DFT results

crystal & symmetry & case & observed & method & atomic volume [Å³/atom] \\
\hline
Ga6TeSe2S3 & P3m1 & +1% uniaxial strain along [1-100] & - & rev-vdW-DF2 & 24.3 \\
VRh & Cmmm & -2% biaxial strain in the (001) plane & unstrained VRh (P4/mmm): volume = 13.58 Å³/atom (diffraction) & PET-OMat-S (machine-learned potential) & 13.4 \\
Cd2STe & R3m & R3m order with 12% unlike pairs & - & BEEF-vdW & 31.7 \\
Sr2FeO3H & Immm & - & - & SevenNet-l3i5 (machine-learned potential) & 13.5 \\
CrNb10 & C2/m & - & - & GFN1-xTB (tight binding) & 18.2 \\
SnNiLa2O6 & P4/mmm & at 4.5 GPa & - & MACE-MPA-0 (machine-learned potential) & 12.7 \\
Au5PtCoFe & Pmm2 & - & - & EAM (force field) & 15.2 \\
Ru5Mo2W3 & P4/mmm & - & - & DFT-r2SCAN & 14.7 \\